Task: estimate the r2SCAN+rVV10 result for wurtzite Ga0.75Sc0.25N doped with 12.5% Y on the cation sites (stress-free, one quasi-random Ga30Sc12Y6N48 cell).
Answer: volume per cation site 25.39 Å³, c/a ratio 1.541 and mean internal parameter u 0.3933

Q: What does HSE06 on r2SCAN geometries give for Sc substituting for Zn at the I2 intrinsic stacking fault on (0001) in ZnO (P63mc) (charge +1) (remark: not checked against measurements)?
A: The segregation energy (on the site nearest the fault plane, negative if bound, from the side of the polar fault on which the guest's energy is lower) is 0.140 eV and the segregation energy (on the lowest site near the fault, negative if bound, from the side of the polar fault on which the guest's energy is lower) is -0.007 eV.

Q: What does r²SCAN give for a Ga atom (bonded to 4 O; 2.38 Å from the defect) at an O vacancy (charge 0; the missing O was bonded to 3 Ga; nearest metals Ga at 1.6 Å, Ga at 1.6 Å, Ga at 2.4 Å, Ga at 3.2 Å and Zn at 3.4 Å) in a-InGaZnO (In:Ga:Zn = 1:2:1) (remark: not checked against measurements; a learned potential made the glass; with the core hole its sign may differ)?
A: The initial-state Ga 1s binding-energy shift (relative to its element's mean in the defect-free film) is 0.69 eV and the initial-state Ga 1s binding-energy shift (relative to the same atom without the defect) is 0.31 eV.

Q: What does optB88-vdW//rev-vdW-DF2 give for skutterudite IrP3 (Im-3) (remark: not checked against measurements)?
A: The harmonic enthalpy of formation at 298 K (from solid Ir and black phosphorus) is -0.632 eV/atom.

Task: estimate the rev-vdW-DF2 result for the formation of 2 NH2* from N2H4* on Ru(0001) at a precoverage of 5.9 NH nm⁻² (1.02 nm² cell) (remark: this method missed its lab check on clean surfaces' barriers).
Answer: activation barrier from the adsorbed reactant 0.30 eV and energy of the transition state less that on the clean surface, both relative to the gas 0.43 eV

Task: estimate the PBEsol ΔSCF on HSE06 geometries result for an N atom (bonded to 3 Si at 1.69 to 1.85 Å; 1.7 Å from the defect's centre; 0.8 Å into the 4H-SiC from the interface) at a Si dangling bond (backed by two C and one N) (charge +1; 0.9 Å into the 4H-SiC from the interface) in a stack of nitrided SiO2 on 4H-SiC(11-20) (remark: atoms' shifts narrowly missed their lab check; one small model of the interface).
Answer: core-level N 1s binding-energy shift (relative to the same atom without the defect) 0.96 eV, initial-state part of the N 1s shift (relative to the same atom without the defect) 1.14 eV and final-state (screening) part of the N 1s shift (relative to the same atom without the defect) -0.18 eV

Task: estimate the RPBE//rev-vdW-DF2 result for the elementary step cyclo[CCH2CH(O)CHCHCH]* + O* -> cyclo[CCHCH(O)CHCHCH]* + OH* on the Mo(110) surface.
Answer: activation barrier from the separately adsorbed reactants 1.48 eV

Task: estimate the PBEsol result for wurtzite AlN with Si on 2.08% of the cation sites and C on 2.08% of the anion sites (stress-free, one quasi-random Al47SiCN47 cell).
Answer: static permittivity perpendicular to c (at fixed strain) 8.34 and static permittivity along c (at fixed strain) 9.93

Task: estimate the HSE06 result for chlorine at an interstitial site in bixbyite Dy2O3 (with the pure elements as reservoirs) (remark: a lower state may be missing; the guest may have taken a host atom's site; the guest's 4f shell is frozen; not checked against measurements).
Answer: formation energy with Fermi level in mid gap 2.05 eV, most stable charge with Fermi level in mid gap -1 e, formation energy with Fermi level at valence band top (charge 0) 3.28 eV and formation energy with Fermi level at valence band top (charge -1) 4.79 eV

Q: What does rev-vdW-DF2 give for P in place of one Si atom 5.1 Å below the Si-terminated PtSi(011) surface (axes b < a < c) (remark: this method missed its lab check on pure metals)?
A: The substitution energy (P taken from gaseous PH3 minus 3/2 H2, Si returned to solid Si) is 0.65 eV.

Task: estimate the r2SCAN on HSE06 geometries result for a germanium-for-silicon substitution next to a silicon monovacancy in beta-Si3N4 (P63/m) (charge -1, spin 1/2, about C1 symmetry, nucleus: N with 2 Si at 1.69 Å, with the most spin).
Answer: quadrupole coupling eQVzz/h of ¹⁴N 5.06 MHz and net spin on the atom (in its Voronoi cell) 0.744 electrons

Q: What does r²SCAN give for a Ga atom (bonded to 4 O at 1.84 to 1.88 Å) in a-InGaZnO (In:Ga:Zn = 1:3:6) (defect-free, quenched sample 3) (remark: such values missed their lab check; a learned potential made the glass)?
A: The quadrupole coupling C_Q of ⁷¹Ga is 11.1 MHz and the field-gradient asymmetry η is 0.87.

Task: estimate the PBEsol on rescaled r2SCAN geometries result for NiSi (Pnma).
Answer: formation energy -0.6 eV/atom
Experimentally, it has a formation enthalpy of -86.3 kJ/mol.

Q: What does LAK give for BaPtAs2 (Cmcm) (r2SCAN structure, axes c < a < b)?
A: The mean Fermi velocity is 7.09 ×10⁵ m/s.

Q: What does PBEsol ΔSCF on HSE06 geometries give for a Si atom (bonded to 2 O at 1.61 Å, 1 N at 1.72 Å and 1 S at 2.12 Å; bonded to the added S; 2.8 Å into the amorphous Si4O5N2 from the interface) at an N dangling bond (backed by two Si) with S in place of the N (charge 0; 4.8 Å into the amorphous Si4O5N2 from the interface) in a stack of Si4O5N2 on (001) silicon (remark: atoms' shifts narrowly missed their lab check; one small model of the interface; the frozen core made Si's shifts 12% too large in test molecules)?
A: The core-level Si 2p binding-energy shift (relative to the same atom without the defect) is -0.05 eV, the initial-state part of the Si 2p shift (relative to the same atom without the defect) is 0.19 eV and the final-state (screening) part of the Si 2p shift (relative to the same atom without the defect) is -0.24 eV.

Task: estimate the PBEsol result for Pca2₁ ZrO2 with La on 6.25% and Ta on 6.25% of the cation sites ((001) film at -2% biaxial strain, one quasi-random Zr28La2Ta2O64 cell, single domain, axis 1 the long one and 3 along the polarization as counted from fluorite) (remark: not checked against measurements).
Answer: elastic constant C44 79 GPa, elastic constant C55 85 GPa and elastic constant C66 128 GPa

Task: estimate the r2SCAN+rVV10 result for the reaction Si-F + NH3 → Si-NH2 + HF of one molecule with one Si-F bond in fluorosilicate glass (SiOF) with 7 atomic percent fluorine (model composition Si36F8O68) (at one 1.58 Å bond picked for a low transition state, with the attacked Si bonded to F at 1.58, O at 1.60, O at 1.61 and O at 1.62 Å, and the leaving F to Si at 1.58 Å, the 1st of 2 such, in the product) (remark: the glass is a bond-switching model).
Answer: distance from the attacked Si to the molecule's N 1.69 Å

Task: estimate the RPBE on rescaled rev-vdW-DF2 geometries result for Ag_Mo in Mo3Si(110) (Si-terminated, site depth 1.5 Å) (Ag relaxes off the site) (remark: the same calculation in rev-vdW-DF2 missed its lab check on pure metals).
Answer: substitution energy (Ag taken from solid Ag, Mo returned to solid Mo) 1.51 eV and segregation energy (from the like site 4.1 Å deep, negative if this site is favored) -1.30 eV

Task: estimate the rev-vdW-DF2 result for NH3* → NH2* + H* on Ir(111) precovered with 7.8 NH/nm² (1.03 nm² cell) (remark: not checked against measurements).
Answer: reaction energy (each species adsorbed separately) 0.34 eV

Task: estimate the optB88-vdW//r2SCAN+rVV10 result for the reaction [C4H7O]* + MoCl5 → Cl* + [C4H7O]MoCl4* at a full inhibitor layer of butanal (bound by butanal → C4H7O* + ½ H2; 5.6 per nm²) on pristine (100) surface of TiN (1.78 nm² cell) (remark: not checked against measurements; the top may be a constrained point on the way into the layer).
Answer: transition-state energy (relative to the separated reactants) 0.16 eV

Q: What does r2SCAN ΔSCF on r2SCAN+rVV10 geometries give for a Cl atom (in Cl4Si2; bonded to Si; one of 4 alike) of the adsorbed product of the step O-Si(SiCl3)Cl2* + H → O-Si(SiCl3)Cl* + HCl (earlier: Si2Cl6 binds at O-H and loses Cl as HCl; SiCl3 = trichlorosilyl) on OH-terminated α-cristobalite SiO2(101) bearing 4.9 single Si–OH groups per square nanometer (coverage 0.61 per nm²) (remark: not checked against measurements; the product may have lower forms)?
A: The core-level Cl 2p3/2 binding-energy shift (relative to Cl bonded to Si in gaseous Si2Cl6) is -0.67 eV, the initial-state part of the Cl 2p3/2 shift (relative to Cl bonded to Si in gaseous Si2Cl6) is -0.14 eV and the final-state (screening) part of the Cl 2p3/2 shift (relative to Cl bonded to Si in gaseous Si2Cl6) is -0.53 eV.

Task: estimate the PBEsol ΔSCF on r2SCAN+rVV10 geometries result for a Zn atom (bonded to 2 Cl) of gaseous zinc dichloride (ZnCl2) (isolated molecule) (remark: its lab check passed, but lacked some of these elements; its calibration, in a metal, may not carry over).
Answer: core-level Zn 2p3/2 binding energy (from the vacuum level, calibrated to one measured line) 1030.64 eV

Task: estimate the HSE06 on r2SCAN geometries result for an O atom (bonded to 2 In and 1 Zn; 3.27 Å from the defect) at interstitial H (charge +1; as a hydroxyl; nearest metals Ga at 2.5 Å, In at 2.6 Å, In at 2.7 Å, In at 2.9 Å and Ga at 2.9 Å) in amorphous InGaZnO4 (a-InGaZnO4) (remark: such values missed their lab check; a learned potential made the glass; includes a lasting rearrangement of the glass).
Answer: quadrupole coupling C_Q of ¹⁷O 5.90 MHz

Q: What does ωB97M-V//ωB97X-D3(BJ) give for the gas-phase dissociation 2-C4F8⁺ → CF3CFCCF3 + F⁺ (parent molecule: (E)-octafluoro-2-butene) (remark: not checked against measurements)?
A: The dissociation energy at 0 K is 11.86 eV.

Task: estimate the HSE06 result for a native oxygen interstitial in α-Al2O3 (R-3c) (charge +2, spin 1, about C1 symmetry, nucleus: O with 4 Al at 1.87 to 2.02 Å, 2.19 Å from the atom with the most spin) (remark: a lower, rearranged state exists; the ground state is unsure).
Answer: net p spin on the atom (in its PAW sphere) 0.155 electrons

Task: estimate the ωB97M-V//r2SCAN+rVV10 result for the reaction Ga* + 3 F* + 3 SiBr4(g) → Ga vacancy + GaBr3(g) + 3 SiFBr3(g) at a top Ga atom (originally bonded to 3 F and 2 O) on fluorine-passivated β-Ga2O3(010) with 11.6 fluorine atoms per nm² (1.37 nm² cell) (remark: r2SCAN+rVV10 missed its lab check on which materials etch; the surface is metastable, as it has a lower form).
Answer: overall reaction energy per atom removed 1.71 eV

Q: What does r2SCAN-D4//PBE0-D3(BJ) give for the gas-phase reaction AlH2(dmap) → AlH2(CH3NCH2CH(CH3)O) + CH3 (dmap: 1-dimethylamino-2-propoxide) (remark: not checked against measurements)?
A: The reaction enthalpy at 298 K is 279.7 kJ/mol.

Task: estimate the PBE0-D3(BJ)//ωB97X-D3(BJ) result for gaseous NI2⁺ (triplet, cation of: nitrogen diiodide) (remark: the singlet is spin-contaminated, so the true gap may differ much; a ground state's spin is unsure).
Answer: electronic energy of the singlet relative to the triplet 0.06 eV

Task: estimate the PBE0-D3(BJ)//ωB97X-D3(BJ) result for gas-phase OH⁺ formation via e⁻ + NiO(OH) → NiO + OH⁺ + 2e⁻ (remark: not checked against measurements).
Answer: thermochemical threshold energy at 0 K 16.46 eV

Task: estimate the CCSD(T)//ωB97X-D3(BJ) result for the gas-phase dissociative ionization e⁻ + iPr → CMe2⁺ + H + 2 e⁻ (parent molecule: isopropyl radical) (remark: not checked against measurements).
Answer: thermochemical threshold energy at 0 K 12.04 eV

Q: What does PBEsol (partly with r2SCAN force constants) + T-matrix and Boltzmann transport give for boron at an interstitial site in GaN (charge +3, no free-carrier scattering, averaged over directions) (remark: the same calculation in r2SCAN missed its lab check on dopants that give free carriers; the defect's scattering is probably a little low; from a small supercell, whose images affect the defect strongly; rough, as an atom is too loosely held to be harmonic; the force constants are rough)?
A: The lattice thermal conductivity at 300 K (1e17 defects/cm³) is 221 W/(m K), the lattice thermal conductivity at 300 K (1e18 defects/cm³) is 200 W/(m K), the lattice thermal conductivity at 300 K (1e19 defects/cm³) is 132 W/(m K) and the lattice thermal conductivity at 300 K (1e20 defects/cm³) is 45.3 W/(m K).

Task: estimate the PBEsol result for fcc gold bicrystal with a Σ3 [1-10] asymmetric tilt boundary joining (55-1) and (117) planes (remark: not checked against measurements).
Answer: work of separation 2.04 J/m²